When RbKZnSn (P21/m) is calculated with r2SCAN meta-GGA, the hole mass (at 11° from c) is 0.79 m_e, the hole mass (along b) is 1.3 m_e and the hole mass (at 11° from the normal to the bc plane) is 4.7 m_e.
We ran r2SCAN meta-GGA on recoil-free γ-ray resonance absorption by ruthenium-99 in LaRuAl4Ge2 (P4/mmm, #123) and found that its isomer shift against Ru metal (Ru) is -0.10 mm/s, its quadrupole coupling (Ru) is -0.09 mm/s, its field gradient Vzz (Ru) is -1.13 ×10²¹ V/m² and its field gradient's asymmetry (Ru) is 0.00.
When In8Ga2Bi (C2/m, #12) is calculated with r2SCAN meta-GGA, the permittivity at 633 nm (ε1) is -37 and the permittivity at 633 nm (ε2) is 22.
We ran HSE06 hybrid DFT on Ba4RhNBr2 (P2/m, #10) and found that its theoretical band gap is 0.70 eV.
When Sr5AgAu (P2_1/m, #11) is calculated with r2SCAN meta-GGA, the volume is 41.6 Å³ per atom.
When magnesium thioaluminate (MgAl2S4) (I-4, #82) is calculated with HSE06 hybrid DFT, the theoretical least direct gap is 4.52 eV and the theoretical band gap with spin-orbit coupling is 4.44 eV. Measurements on MgAl2S4 (Pnma) find an optical gap of 4.33 eV (at 13 K, by optical absorption, on a single crystal) and a band gap of 4.33 eV (single crystal, 13 K, optical absorption).
When WPt2Cu (P4/mmm, #123) is calculated with r2SCAN meta-GGA, the volume is 14.4 Å³ per atom.
When GdTaSi (P4/nmm, #129) is calculated with r2SCAN meta-GGA, the electrons per atom (filled shells, Si 3p) is 3.0 and the band centre from the Fermi level (filled shells, Si 3p) is -2.53 eV.
When AgInSn3 (C2/m, #12) is calculated with r2SCAN meta-GGA, the formation energy is 0.14 eV per atom.
We ran r2SCAN meta-GGA on ZnGa6Sn2 (C2/m, #12) and found that its electrons per atom (filled shells, Sn 5s) is 1.3, its band centre from the Fermi level (filled shells, Sn 5s) is -7.15 eV, its electrons per atom (filled shells, Sn 5p) is 2.4 and its band centre from the Fermi level (filled shells, Sn 5p) is -3.46 eV.
When AgPuBr6 (C2/m) is calculated with r2SCAN+rVV10 shifted to the HSE06 gap, the refractive index at long wavelengths is 2.47, the electronic permittivity is 6.10, the refractive index at 589 nm is 2.23, the birefringence at long wavelengths is 0.237, the birefringence at 589 nm is 1.927 and the onset of direct absorption at 1 per μm is 1.22 eV.
We ran r2SCAN meta-GGA on BaHfRuO6 (P312, #149) and found that its elastic constant (C11) is 178 GPa, its elastic constant (C12) is 107 GPa, its elastic constant (C13) is 52.4 GPa, its elastic constant (C33) is 89.1 GPa, its elastic constant (C44) is 27.2 GPa and its elastic constant (C15) is -17.9 GPa.